First-principles data

revTPSS run on NbHfO4 in P-4m2 finished: density of states within about 0.2 eV of the Fermi energy = 0.652 states/eV per atom
DFT (PBE) run on Bi3Sb in Cm finished: minimum first-shell distance around Sb = 3.033 Å, d_max from Sb to its first coordination shell = 3.037 Å
HSE06 hybrid DFT run on ordered Ta0.5Nb0.5N in Pm finished: calculated bandgap = 0.00 eV
DFT (PBE) run on Co7Fe in Cmm2, +2% uniaxial strain along [010], other dimensions held finished: net magnetic moment μ = 1.72 Bohr magnetons per atom
MACE-MPA-0 (machine-learned potential) run on Ta2VCN2 in Pm finished: compression modulus = 215 GPa
r2SCAN meta-GGA run on CoPd in R-3m (remark: doubtful: it includes the strain energy of another functional's geometry) finished: relative energy vs. the P-6m2 polymorph = 7.56 meV/atom
PET-OMat-S (machine-learned potential) run on Rh in Fd-3m finished: isotropic shear modulus μ (Hill approximation) = 72.03 GPa, Young's modulus E in the Hill approximation = 194.3 GPa, elastic stiffness constant C11 = 292.7 GPa, elastic stiffness constant C12 = 174.6 GPa, elastic stiffness constant C44 = 82.28 GPa, Poisson's ratio (Voigt–Reuss–Hill average) = 0.349 [measured: Rh (Fm-3m): Poisson's ratio = 0.26 (polycrystal, 295 K); Rh (fcc, Fm-3m): shear modulus = 147 GPa, Young's modulus = 379 GPa]
DFT (PBE) run on EuSrSeTe in R3m, -4.5% uniaxial strain along [0001], other dimensions held finished: ⟨dNN⟩ = 3.116 Å, minimum first-shell distance around Sr = 3.125 Å, d_max from Sr to its first coordination shell = 3.256 Å
DFT (PBE) run on ZnSiAsSb in R3m, +1% biaxial strain in the (0001) plane finished: density of states within about 0.2 eV of the Fermi energy = 0.328 states/eV per atom, average band velocity magnitude at EF = 4.250 10⁵ m/s, energy relative to the unstrained structure = 1.486 meV/atom, avg. in-plane stress (+ = tension) = 1.049 GPa
optB88-vdW run on B1 ZrN finished: elastic stiffness constant C44 = 114.8 GPa, Poisson's ratio (Voigt–Reuss–Hill average) = 0.257, speed of sound (longitudinal, polycrystalline) = 7.943 km/s, polycrystalline shear wave velocity = 4.540 km/s, θD from elastic constants = 651.1 K [measured: C44 = 138 GPa (rock salt), Poisson's ratio = 0.25, Debye temperature = 515 K (calorimetric)]
DFT (PBEsol) run on GaFeMn in P6_3/mmc (remark: doubtful) finished: density of states within about 0.2 eV of the Fermi energy = 1.274 states/eV per atom, spin polarisation near the Fermi level = -31.61 %
WC run on Zn3S2Se in P3m1, P3m1 order with 17% unlike pairs finished: energy difference ΔE with respect to the P3m1 arrangement having 33% dissimilar-atom pairs = 0.060 meV/atom
DFT (PBE) run on SnO2 in Pna2_1 finished: E_f = -1.31 eV per atom [measured: SnO2 (rutile, P42/mnm): formation enthalpy = -138.8 kcal/mol]
DFT-LDA run on SnRu2PbO6 in P4/mmm (remark: doubtful) finished: cell volume per atom = 11.7 A^3/atom
GLLB-SC run on ZrSnSe4 in I-4, +2% biaxial strain in the (001) plane finished: calculated min. direct gap = 2.235 eV
DFT-LDA run on Ti3NbSi2Ge2 in Pmmm, +0.75% uniaxial strain along [001] finished: cell volume per atom = 14.9 A^3/atom
r2SCAN meta-GGA run on WHfN2 in P-6m2, -3% uniaxial strain along [1-100] finished: calculated bandgap = 0.00 eV
r2SCAN meta-GGA run on AlFe3 in Fm-3m, at 2.5 GPa finished: net magnetic moment μ = 1.81 Bohr magnetons per atom [measured: AlFe3 (Fm-3m) at ambient pressure: saturation moment per atom = 1.3 μB]
MACE-MPA-0 (machine-learned potential) run on Hf3CaBa2O9 in P4/mmm finished: compression modulus = 163 GPa
HSE06@PBE run on AlB2N3 in Cmc21, at 12 GPa finished: calculated min. direct gap = 6.106 eV
r2SCAN meta-GGA run on Sn3Ir2Fe in Cmmm, on the lattice of FeCo2Sn3 finished: density of states within about 0.2 eV of the Fermi energy = 0.432 states/eV per atom, spin polarisation near the Fermi level = -41.12 %, maximum local spin moment = 1.834 Bohr magnetons
DFT (PBE) run on YScAl2N4 in Pmm2, -2.25% biaxial strain in the (100) plane, other dimensions held finished: ⟨dNN⟩ = 2.091 Å, minimum first-shell distance around Al = 2.016 Å, d_max from Al to its first coordination shell = 2.251 Å
HSE03 run on CrLaAsS in P4/nmm finished: maximum local spin moment = 3.378 Bohr magnetons
DFT (PBE) run on Al2MoTi in P3m1 finished: cell volume per atom = 16.2 A^3/atom